{"formula": "Mg1 O2 Zn1", "sg": "R-3m", "case": "[1-100] axis strained uniaxially by -1.6%", "xc": "DFT-PBE", "computed direct band gap [eV]": 2.973, "lab value": "Mg1 O2 Zn1 (alloy, P63mc): band gap 4.5 eV (film)"}
{"formula": "rock-salt PbSe", "sg": "Fm-3m", "case": "-1.6% biaxial strain in the (001) plane", "xc": "GW (G0W0 from PBE)", "computed direct band gap [eV]": 0.677, "lab value": "unstrained PbSe (rocksalt, Fm-3m): smallest direct gap 0.29 eV (300 K, direct)"}
{"formula": "Ga1 In3 O6", "sg": "R3", "xc": "DFT (r2SCAN)", "computed direct band gap [eV]": 2.106}
{"formula": "wurtzite GaN", "sg": "P63mc", "xc": "PBE0@PBE", "computed direct band gap [eV]": 3.853, "lab value": "band gap 3.44 eV (direct)"}
{"formula": "Al1 In1 N2", "sg": "R3m", "case": "pressurized to 6 GPa", "xc": "PBE0@PBE", "computed direct band gap [eV]": 2.653, "lab value": "Al0.5In0.5N (alloy, wurtzite, P63mc): optical gap 2.56 eV (film, sputtered on sapphire, degenerate n-type 10^20-10^21 cm-3, Burstein-Moss shifted)"}
{"formula": "Cs2ZnSnI6", "sg": "P4/m", "xc": "HSE06@PBE", "computed direct band gap [eV]": 1.893}
{"formula": "Ag1 La1 O1 S1", "sg": "P3m1", "case": "[1-100] axis strained uniaxially by +1.2%", "xc": "DFT (r2SCAN)", "computed direct band gap [eV]": 0.281}
{"formula": "ZnCd2WN4", "sg": "Pc", "case": "+1.5% biaxial strain in the (001) plane", "xc": "DFT-PBEsol", "computed direct band gap [eV]": 1.454}